{"compound": "InSn2Sb3", "space_group": "Cm, no. 8", "method": "HSE", "computed Eg [eV]": 0.00}
{"compound": "WCoNiCu", "space_group": "Pmmm", "method": "SevenNet-0 (machine-learned potential)", "remark": "doubtful: it relaxed to a cell whose proportions differ from the given one's by over 8%", "heat of formation [eV atom⁻¹]": 0.06}
{"compound": "Mn3Ni", "space_group": "I4/mmm, no. 139", "method": "LDA", "remark": "doubtful: it includes the strain energy of another functional's geometry", "heat of formation [eV atom⁻¹]": -0.01}
{"compound": "LaH2Br", "space_group": "R-3m, no. 166", "method": "TASK", "computed Eg [eV]": 3.40}
{"compound": "C16H22O8", "space_group": "P-1, no. 2", "system": "P = 3 GPa", "method": "rVV10", "remark": "doubtful", "conduction-band effective mass [m₀]": 6.40}
{"compound": "Au2Ag2Sn", "space_group": "C2/c, no. 15", "method": "GGA-PBEsol", "heat of formation [eV atom⁻¹]": -0.09}
{"compound": "LiCoN", "space_group": "Pmn21, no. 31", "method": "GGA-PBEsol", "density of states N(E) averaged over approximately EF ± 0.2 eV [states/eV per atom]": 0.480}
{"compound": "Rh4NiSi2", "space_group": "R-3m, no. 166", "method": "LDA+SOC", "density of states N(E) averaged over approximately EF ± 0.2 eV [states/eV per atom]": 0.769}
{"compound": "Hf3Zr3RuBi2", "space_group": "P-62m, no. 189", "method": "TPSS", "density of states N(E) averaged over approximately EF ± 0.2 eV [states/eV per atom]": 0.946}
{"compound": "Pt5Cu7", "space_group": "Cm", "system": "-1.5% biaxial strain in the (001) plane", "method": "GGA-PBEsol", "density of states N(E) averaged over approximately EF ± 0.4 eV [states/eV per atom]": 0.616, "E_strained − E_unstrained [meV per atom]": 3.527, "half-trace of the in-plane stress tensor (compression negative) [GPa]": -2.976}
{"compound": "Zr2Ta3NbN2", "space_group": "P4mm", "method": "PET-OMat-S (machine-learned potential)", "elastic modulus C44 [GPa]": 65.63, "VRH Poisson's ratio": 0.331, "isotropic aggregate VP [km s⁻¹]": 5.039, "isotropic aggregate VS [km s⁻¹]": 2.532, "θD from elastic constants [K]": 338.9}
{"compound": "CsLiTeSe", "space_group": "P3m1, no. 156", "method": "HSE", "computed Eg^dir [eV]": 1.090, "directional harmonic mean hole mass ⟨1/mh*⟩⁻¹ [m₀]": 1.155}
{"compound": "NbMn2Te6", "space_group": "C2/m, no. 12", "method": "rVV10", "lattice parameter a [Å]": 15.05, "b lattice parameter [Å]": 3.774, "c lattice constant [Å]": 8.963, "D_calc [g/cm^3]": 6.707, "average nearest-neighbor distance [Å]": 2.678, "angle β between the conventional lattice vectors a and c [°]": 109.6}
{"compound": "LiLuTe2", "space_group": "R-3m, no. 166", "method": "GGA-PBEsol", "elastic modulus C13 [GPa]": 20.01, "elastic modulus C33 [GPa]": 58.68, "elastic modulus C44 [GPa]": 20.64, "VRH Poisson's ratio": 0.234, "isotropic aggregate VP [km s⁻¹]": 3.180, "isotropic aggregate VS [km s⁻¹]": 1.874}
{"compound": "TiAgF6", "space_group": "P-1", "method": "GGA-PBEsol", "maximum local spin moment [μB]": 0.600}
{"compound": "MoNi4", "space_group": "I4/m", "system": "-0.75% uniaxial strain along [110]", "method": "r²SCAN", "atomic volume [Å³/atom]": 11.3, "lab value": "unstrained MoNi4 (I4/m): volume = 11.66 Å³/atom (diffraction)"}
{"compound": "TiMo2TaSi4", "space_group": "Pmm2", "system": "+1.2% biaxial strain in the (100) plane", "method": "r²SCAN", "maximum first-shell Si–neighbour separation r_max [Å]": 3.083, "ε⊥ (normal to the (100) plane) [%]": -1.261}
{"compound": "Y2ScAlO6", "space_group": "R-3, no. 148", "method": "SevenNet-l3i5 (machine-learned potential)", "elastic modulus C44 [GPa]": 51.49, "VRH Poisson's ratio": 0.291, "isotropic aggregate VP [km s⁻¹]": 6.869, "isotropic aggregate VS [km s⁻¹]": 3.729, "θD from elastic constants [K]": 545.9}
{"compound": "Sc4BSb2", "space_group": "I4/mmm, no. 139", "method": "r²SCAN", "atomic volume [Å³/atom]": 22.0}
{"compound": "SnCdSSe", "space_group": "P2/m, no. 10", "system": "using the SnGeSSe cell parameters", "method": "HSE", "computed Eg [eV]": 0.35}
{"compound": "VTaCTe2", "space_group": "P3m1, no. 156", "method": "LDA (VWN)", "density of states N(E) averaged over approximately EF ± 0.2 eV [states/eV per atom]": 0.387}
{"compound": "Cu4CdHgI8", "space_group": "Amm2, no. 38", "method": "ωB97X", "computed Eg [eV]": 6.43}
{"compound": "Cs2CdZnF6", "space_group": "P4/mmm, no. 123", "system": "P4/mmm-type order, 67% pairs of dissimilar atoms", "method": "HSE", "ΔE relative to the Fm-3m configuration [meV per atom]": 7.131}
{"compound": "cinnabar-type mercury(II) selenide", "space_group": "P3221, no. 154", "method": "optB88-vdW", "directional harmonic mean hole mass ⟨1/mh*⟩⁻¹ [m₀]": 2.786, "lab value": "HgSe (zinc blende, F-43m): hole mass = 0.78 m_e"}
{"compound": "LiAuZn2Ge", "space_group": "I4mm, no. 107", "method": "HSE", "remark": "without LO-TO splitting", "highest optical phonon frequency at Γ [cm^-1]": 232}
{"compound": "MgNb2O5", "space_group": "Cmcm, no. 63", "method": "LDA", "remark": "doubtful: it includes the strain energy of another functional's geometry", "heat of formation [eV atom⁻¹]": -2.87}
{"compound": "NbMoWSSe5", "space_group": "Cm, no. 8", "system": "biaxially strained by +1.2% in the (001) plane", "method": "r²SCAN+D3(BJ)", "density of states N(E) averaged over approximately EF ± 0.2 eV [states/eV per atom]": 0.320, "E_strained − E_unstrained [meV per atom]": 3.663, "half-trace of the in-plane stress tensor (compression negative) [GPa]": 2.566}
{"compound": "MgSc2S4", "space_group": "R-3m", "system": "+1.8% shear strain between [11-20] and [1-100]", "method": "HSE06+D3(BJ)", "computed Eg [eV]": 2.68, "lab value": "unstrained MgSc2S4 (Fd-3m): band gap = 3.0 eV (powder, 300 K, optical)"}
{"compound": "Ag3Al5", "space_group": "Cm, no. 8", "system": "biaxially strained by -1% in the (001) plane", "method": "GGA-PBEsol", "atomic volume [Å³/atom]": 16.1}
{"compound": "rhombohedral perovskite lanthanum aluminum oxide", "system": "biaxially strained by +1% in the (10-10) plane", "method": "r²SCAN", "atomic volume [Å³/atom]": 11.0, "lab value": "unstrained LaAlO3 (R-3c): volume = 10.85 Å³/atom (diffraction)"}
{"compound": "CoPt3Al2", "space_group": "P4mm", "method": "optB88-vdW", "remark": "doubtful", "spin polarization near EF [%]": -33.80, "maximum local spin moment [μB]": 0.593}
{"compound": "Ba2Ni3Sb2O2", "space_group": "I4/mmm", "method": "HSE", "remark": "doubtful", "total magnetic moment per atom [μB/atom]": 0.01}